{"compound": "Li4HgP2", "space_group": "R3m", "method": "r2SCAN meta-GGA", "magnetic moment [μB per atom]": 0.0}
{"compound": "La2PI2", "space_group": "P-3m1", "method": "anisotropic Eliashberg theory in PBEsol", "superconducting temperature by anisotropic Eliashberg theory [K]": 0.0}
{"compound": "InRhF6", "space_group": "R-3", "method": "r2SCAN+rVV10", "largest Brillouin figure n⁷p²/ρv [10⁻⁹ m² s/kg]": 96.0, "change of the mean refractive index with pressure [10⁻³ per GPa]": 6.16, "largest stress-optic coefficient [per TPa]": 15.38, "largest acousto-optic figure of merit for longitudinal sound [10⁻¹⁵ s³/kg]": 4.55}
{"compound": "LuGaH", "space_group": "Cmcm", "method": "r2SCAN+rVV10", "formation energy [eV per atom]": -0.7}
{"compound": "BaTeO3 (barium tellurite)", "space_group": "Ama2", "method": "r2SCAN meta-GGA", "volume [Å³ per atom]": 19, "expt.": "BaTeO3 (P21/m): volume 18.76 Å³/atom (diffraction)"}
{"compound": "CsLuCl3", "space_group": "P63/mmc", "method": "r2SCAN+rVV10", "width of the clear window above the lowest plasmon [eV]": 4.24, "width of the hyperbolic range of photon energy [eV]": 1.54, "chroma C*": 47, "lightness L*": 56, "redness a*": 6, "yellowness b*": 47}
{"compound": "LiSn4Se8", "space_group": "F-43m", "method": "linear response in r2SCAN", "electron-phonon coupling λ": 0.46}
{"compound": "Cu3Sn4Te2I7", "space_group": "P3m1", "method": "derived from a calculation of effective masses (r2SCAN on HSE06+D3's structure, without spin-orbit coupling)", "mean hole mass within the layers in r2SCAN [mₑ]": 0.54}
{"compound": "Y(NH2)3 (yttrium amide)", "space_group": "R3c", "method": "r2SCAN meta-GGA", "density [g/cm³]": 2.21, "energy above competing phases [meV/atom]": 3, "cohesive energy [eV/atom]": 3.91}
{"compound": "WSeS (tungsten sulfoselenide)", "space_group": "P-3m1", "method": "r2SCAN+rVV10", "volume [Å³ per atom]": 19}
{"compound": "Li3Sn2", "space_group": "I4/mmm", "method": "GGA-PBEsol", "volume [Å³ per atom]": 19}
{"compound": "NaAgO2", "space_group": "Cmcm", "method": "r2SCAN meta-GGA", "volume [Å³ per atom]": 14}
{"compound": "V14OsSb", "space_group": "C2/m", "method": "r2SCAN meta-GGA", "volume [Å³ per atom]": 14}
{"compound": "CaCl2-type calcium bromide", "space_group": "Pnnm", "system": "temperature: 300", "method": "Boltzmann equation in PET-MAD, on a structure that the potential relaxed and DFT didn't", "mean lattice thermal conductivity at 300 K by the Boltzmann equation in a learned potential [W/(m K)]": 1.39, "lattice thermal conductivity in its best direction at 300 K by the Boltzmann equation in a learned potential [W/(m K)]": 1.52, "lattice thermal conductivity in its worst direction at 300 K by the Boltzmann equation in a learned potential [W/(m K)]": 1.23, "ratio of the best direction's lattice thermal conductivity to the worst's at 300 K by the Boltzmann equation in a learned potential": 1.24, "mean lattice thermal conductivity with one isotope of each element at 300 K by the Boltzmann equation in a learned potential [W/(m K)]": 1.40, "mean width of the phonons, as a share of their frequency, at 300 K by the Boltzmann equation in a learned potential [%]": 3.5}
{"compound": "GaB2F7", "space_group": "P1", "method": "r2SCAN+D4", "density [g/cm³]": 2.75}
{"compound": "chalcopyrite CuBSe2", "method": "HSE06 hybrid DFT", "computed least direct gap [eV]": 2.36}
{"compound": "K2TeI4", "space_group": "P4/mmm", "method": "r2SCAN, of the electrons alone, at long wavelengths", "birefringence": 0.483, "refractive index": 1.998}
{"compound": "CaAl2S4 (calcium thioaluminate)", "space_group": "I-4", "method": "GGA-PBEsol", "formation energy [eV per atom]": -1.4}
{"compound": "Hf2Pd3AgIn2", "space_group": "P-4m2", "method": "r2SCAN meta-GGA", "magnetic moment [μB per atom]": 0.0}
{"compound": "TlCl (thallium chloride)", "space_group": "Cmmm", "method": "the Wannier-Mott model (on r2SCAN's masses and permittivity)", "radius of the exciton by the Wannier-Mott model [Å]": 11.8, "binding energy of the exciton by the Wannier-Mott model [eV]": 0.134}
{"compound": "Li2CuPb", "space_group": "F-43m", "method": "anisotropic Eliashberg theory in PBEsol", "superconducting temperature by anisotropic Eliashberg theory [K]": 0.0}
{"compound": "Bi2InSe4I", "space_group": "P3m1", "method": "r2SCAN+rVV10", "magnetic moment [μB per atom]": 0.0}
{"compound": "Cs4Cu2PdS6", "space_group": "C2/m", "system": "temperature: 800", "method": "PET-MAD", "difference between the largest and the smallest expansion along the cell's axes, from 300 K to 800 K, in dynamics under a universal potential [10⁻⁶/K]": 55.5}
{"compound": "NbS2I2", "space_group": "P-1", "method": "r2SCAN+rVV10", "volume [Å³ per atom]": 29}